Calculated properties

HSE06 run on MoP in No. 63, on the lattice of CrP finished: calculated band gap = 0.00 eV [measured: unstrained MoP (P-6m2): band gap 0 eV (a metal, no gap)]